Crystal	Symmetry	System	Method	Cell volume per atom [A^3/atom]	lab value
pyrochlore Dy2Sn2O7	-	-	HSE06	12.7	-
monoclinic Ba8Bi4O17	Cm	-	r2SCAN+rVV10	17.7	-
orthorhombic Ca3CdO4	Cmmm	-	r2SCAN	13.5	-
orthorhombic CePd2Sn3	Pbcm	-	r2SCAN	22.7	-
ScTi2Ga4	I4/mmm	-	r2SCAN	16.8	-
orthorhombic Rb3Au7	Cmmm	no spin	r2SCAN	27.5	Rb3Au7 (Cmmm): volume 26.86 Å³/atom (diffraction)
cubic Th3MgC	Pm-3m	-	r2SCAN	26.9	-
rhombohedral In3CrF6	R-3	-	r2SCAN+U	16.5	-
orthorhombic HfFeSb	Pnma	-	r2SCAN	18.1	-
hexagonal MgMn6P4	P-6m2	-	r2SCAN	12.8	-
BaMn2Ge2	I4/mmm	-	r2SCAN	21.9	-
cubic Sc3TaN4	Pm-3m	-	r2SCAN	11.0	-